Simulation summary

| Formula | Symmetry | Case | Method | Remark | Result | lab value |
|---|---|---|---|---|---|---|
| TiSnPtS6 | R3 | -2.4% equibiaxial strain in (0001) | r2SCAN+D3(BJ) | - | frequency of the lowest Γ-point optical mode (negative values denote imaginary frequencies) -82.35 cm⁻¹ | - |
| CaGe | Cmcm | +3% equibiaxial strain in (001) | DFT (LDA) | - | DOS within ~0.2 eV of EF 0.466 states/eV per atom; E(ε) − E(0) 14.29 meV per atom; average in-plane stress (σxx + σyy)/2 (tensile > 0) 3.084 GPa | - |
| ordered Sn0.25Si0.75 | Pmmn | -1.5% equibiaxial strain in (010) | GFN1-xTB (tight binding) | - | E(ε) − E(0) 4.679 meV per atom; average in-plane stress (σxx + σyy)/2 (tensile > 0) -2.040 GPa | - |
| A15 Ta3Ge | - | - | AM05 | - | DOS within ~0.2 eV of EF 1.092 states/eV per atom | - |
| HgAs2O6 | P-31m | - | DFT-PBEsol | doubtful | average lattice thermal conductivity at 300 K 7.449 W/m-K; c-axis lattice thermal conductivity at 300 K 3.584 W/m-K; isotopically pure lattice thermal conductivity κ_pure at 300 K, averaged over x, y and z 7.476 W/m-K | - |
| tetragonal SrC2 | I4/mmm | +1.2% biaxial strain in the (110) plane | PBEsol0 | - | calculated minimum direct energy gap 4.442 eV | - |
| TiCd2 | P6/mmm | - | rSCAN | - | DOS within ~0.2 eV of EF 0.981 states/eV per atom; mean Fermi speed 2.640 10⁵ m/s; near-EF spin polarization 52.82 %; largest local spin magnetic moment μ_spin 1.111 μB | - |
| L12 MnPt3 | Pm-3m | - | hybrid DFT (HSE06) | - | DOS within ~0.4 eV of EF 0.495 states/eV per atom; near-EF spin polarization 9.86 %; largest local spin magnetic moment μ_spin 4.343 μB | ordered moment = 3.6 μB (for Mn) |
| LiMgTeI | R3m | - | DD-RSH-CAM | - | calculated minimum direct energy gap 4.322 eV | - |
| ordered CaPd2Si0.5Ge0.5As | Amm2 | - | DFT-PBEsol | - | formation energy -0.81 eV/atom | - |
| L21 ZrPd2Sn | - | - | PET-MAD-S 1.6 (machine-learned potential) | without LO-TO splitting | highest Γ-point phonon frequency 153 cm⁻¹ | - |
| ordered GaP0.8Sb0.2 | Cm | - | DFT-PBEsol | - | average volume per atom 21.6 Å³ per atom | - |
| MoZn2Al | P4/mmm | - | DFT (r2SCAN) | - | frequency of the lowest Γ-point optical mode (negative values denote imaginary frequencies) 169.4 cm⁻¹ | - |
| LaPt3P | P4mm | - | OFR2 | - | DOS within ~0.2 eV of EF 0.574 states/eV per atom | - |
| SbSeCl | C2/m | +3% equibiaxial strain in (100) | HSE06+D3 | without LO-TO splitting | highest Γ-point phonon frequency 241 cm⁻¹ | - |
| TiSe (titanium monoselenide) | P-6m2 | - | hybrid DFT (HSE06) | - | DOS within ~0.2 eV of EF 0.119 states/eV per atom | - |
| ordered PbSe0.75Te0.25 | R-3m | - | hybrid DFT (HSE06) | - | calculated bandgap energy 0.87 eV | - |
| NbMoSi | Fmmm | - | DFT (r2SCAN) | - | average volume per atom 15.3 Å³ per atom | - |
| ordered Cs0.2K0.8H | C2/m | - | TASK | - | calculated minimum direct energy gap 5.517 eV | - |
| LiRh2Ge | Fm-3m | - | DFT (r2SCAN) | - | electrical resistivity at 300 K 3.5 μΩ cm | - |
| ZnPb3Te4 | P-43m | - | DFT-PBEsol | - | highest phonon frequency at q = 0 for the cell used in the calculation 140.3 cm⁻¹ | - |
| cubic gallium nitride | - | under 3 GPa pressure | DFT (LDA) | - | average volume per atom 11.4 Å³ per atom | GaN (P63mc) at ambient pressure: volume = 11.52 Å³/atom (diffraction) |
| ordered HgS0.25Se0.25Te0.5 | P3m1 | - | DFT (r2SCAN) | without LO-TO splitting | highest Γ-point phonon frequency 241 cm⁻¹ | - |
| Ga3AlPAs3 | Amm2 | +1.5% biaxial strain in the (001) plane, other dimensions held | MS-B86bl | - | E(ε) − E(0) 5.132 meV per atom; average in-plane stress (σxx + σyy)/2 (tensile > 0) 2.287 GPa | - |